crystal; space group; system; experiment; functional; remark; result
Mn3FePd4; P2/m; under biaxial strain of +0.5% in the (001) plane; -; GGA-PBEsol; -; "N(E) within ~0.2 eV of E_F 0.698 states/eV per atom; spin polarization around the Fermi energy -55.10 %; highest spin moment of any atom 3.819 Bohr magnetons; energy difference ΔE with respect to the unstrained lattice 0.588 meV atom⁻¹; average in-plane stress (σ_xx + σ_yy)/2 (tensile > 0) 1.517 GPa"
AgGaGeSe4; I-4; -; -; vdW-DF-C09; without LO-TO splitting; highest-frequency Γ mode without LO–TO splitting 270 cm-1
CaCdCu4O6; Pmm2; +1% biaxial strain in the (001) plane; -; GGA-PBEsol; -; cell volume per atom 12.0 A^3/atom
Hf2RuPdBi2; I-42d; -; -; PET-MAD-S 1.6 (machine-learned potential); without LO-TO splitting; highest-frequency Γ mode without LO–TO splitting 196 cm-1
C7H10O5; P2_1; at 3 GPa; C7H10O5 (P21) at ambient pressure: volume 8.64 Å³/atom (293 K, diffraction); PET-OMAD-S+D3(BJ) (machine-learned potential); -; cell volume per atom 7.4 A^3/atom
MnNi5Ga6; Immm; -; -; GGA-PBEsol; not the ground state; formation energy -0.35 eV per atom
C10H12Br2CuN4O2; P-1; at 1 GPa; -; optB86b-vdW; -; highest spin moment of any atom 0.461 Bohr magnetons
VMo3Au2; P1; -; -; PET-MAD-S 1.6 (machine-learned potential); without LO-TO splitting; highest-frequency Γ mode without LO–TO splitting 273 cm-1
MoFe3B4; Cm; -; -; MACE-MPA-0 (machine-learned potential); -; formation energy -0.33 eV per atom
SrNb2O6; P-31m; under biaxial strain of -1.6% in the (0001) plane; unstrained SrNb2O6 (P21/c): band gap 4.18 eV (powder, UV-vis diffuse reflectance absorption edge); DD-r2SCANH; -; calculated E_gap 6.35 eV
Sr2NiSi3; P-62m; on the lattice of Ba2NiSi3; -; r2SCAN meta-GGA; -; "mean nearest-neighbour distance 2.729 Å; average Sr-site bond length (first coordination sphere) 3.685 Å"
GaAlTe3; Cmc2_1; -; -; MACE-MPA-0+D3(BJ) (machine-learned potential); without LO-TO splitting; highest-frequency Γ mode without LO–TO splitting 254 cm-1